With r2SCAN, we obtain for orthorhombic MgCu6Al6 [Immm, orthorhombic] a volume of 13.9 Å³/atom.

Calculations on Ti2S3 [C2/m] with r2SCAN yield a volume of 17.5 Å³/atom.

Calculations on cubic Sc3CdN [Pm-3m, cubic] with r2SCAN yield a volume of 17.7 Å³/atom.

In the lab, CaMoO3 (Pnma) shows a volume of 11.84 Å³/atom (diffraction). With r2SCAN+U, we obtain for orthorhombic CaMoO3 [Pnma, orthorhombic] a volume of 12.0 Å³/atom.

Calculations on trirutile CuTa2O6 with r2SCAN yield a volume of 11.3 Å³/atom.

Calculations on calcium bromapatite (Ca5(PO4)3Br) with r2SCAN yield a volume of 13.3 Å³/atom.

In the lab, PdSn (Pnma) shows a volume of 18.74 Å³/atom (diffraction). Calculations on PdSn [Pnma] with r2SCAN yield a volume of 19.5 Å³/atom.

With r2SCAN+rVV10, we obtain for HgSbP [C2] a volume of 26.2 Å³/atom.

With r2SCAN, we obtain for monoclinic Ti4TaRe [C2/m, monoclinic] a volume of 16.6 Å³/atom.

Calculations on monoclinic Sc2Se2S [C2/m, monoclinic] with r2SCAN+rVV10 yield a volume of 22.8 Å³/atom.

With r2SCAN, we obtain for Th4Ge3N2 [I4/mmm] a volume of 22.9 Å³/atom.

As measured, BaCeO3 (R-3c) has a volume of 17.32 Å³/atom (diffraction). Calculations on rhombohedral BaCeO3 [R-3c] with r2SCAN yield a volume of 17.2 Å³/atom.

With r2SCAN, we obtain for C15 CaNi2 [Fd-3m, cubic] a volume of 14.9 Å³/atom.

Calculations on BiMn2SbO6 [Pnma] with r2SCAN+U yield a volume of 15.0 Å³/atom.

Experimentally, Y2MoO6 (C2/c) has a volume of 12.70 Å³/atom (diffraction). Calculations on tetragonal Y2MoO6 [I-42m, tetragonal] with r2SCAN yield a volume of 14.2 Å³/atom.

With r2SCAN, we obtain for orthorhombic Pt3Si a volume of 14.8 Å³/atom.

With r2SCAN, we obtain for Cu3AsO4 [I-42m] a volume of 12.0 Å³/atom.

With r2SCAN, we obtain for Sr2MgH6 [P-3m1] a volume of 12.1 Å³/atom.

With HSE06, we obtain for tetragonal In2SnSe [I-42d, tetragonal] a volume of 33.1 Å³/atom.

Calculations on Zr3HgO [Cmcm] with r2SCAN yield a volume of 18.1 Å³/atom.

Calculations on triclinic Cs2Bi2O5 [P1, triclinic] with r2SCAN+rVV10 yield a volume of 21.9 Å³/atom.

Calculations on CdIn4Sb4S [R3m] with r2SCAN+rVV10 yield a volume of 32.9 Å³/atom.

As measured, Ni2HfGa (Fm-3m) has a volume of 13.81 Å³/atom (diffraction). With r2SCAN, we obtain for Heusler Ni2HfGa a volume of 13.6 Å³/atom.

With r2SCAN, we obtain for monoclinic Mn3Pd7 [C2/m, monoclinic] a volume of 14.9 Å³/atom.